[PBE] GaBNP [No. 156], under an applied pressure of 15 GPa: mean atomic volume = 11.1 A^3/atom
[CHGNet 0.3.0 (machine-learned potential)] ZnHgCdTe3 [No. 44], +1.5% equibiaxial strain in (001): mean atomic volume = 34.3 A^3/atom
[PBE+D3(BJ)] YAl3B4N8 [Pmm2]: mean atomic volume = 10.5 A^3/atom
[PBE] Si2GeC [No. 8]: mean atomic volume = 15.4 A^3/atom
[PBE+D3(BJ)] SbB5N6 [No. 187]: mean atomic volume = 11.0 A^3/atom
[PBE] NbN [No. 186]: mean atomic volume = 13.1 A^3/atom [observed: NbN (Fm-3m): volume = 10.50 Å³/atom (diffraction)]
[LAK] Li5PS4Cl2 [Amm2]: mean atomic volume = 18.6 A^3/atom
[optB88-vdW] ZrPtSe4 [P2/m], at 8 GPa: mean atomic volume = 20.9 A^3/atom